Computed values

NbOF2 (P4/mmm) by PBE -> density of electronic states g(E) within roughly 0.2 eV on either side of the Fermi level 0.497 states/eV per atom, ⟨vF⟩ 4.139 10⁵ m/s
cubic GaSb by CHGNet 0.3.0+D3(BJ) (machine-learned potential) -> cell volume per atom 28 Å^3/atom
face-centered cubic Au, pressurized to 8 GPa by PBEsol -> cell volume per atom 16 Å^3/atom; vs experiment: Au (Fm-3m) at ambient pressure: volume = 16.88 Å³/atom (293 K, diffraction)
GaIn2BP4 (Pm) by PBE -> d_avg (P site to first-shell neighbours) 2.345 Å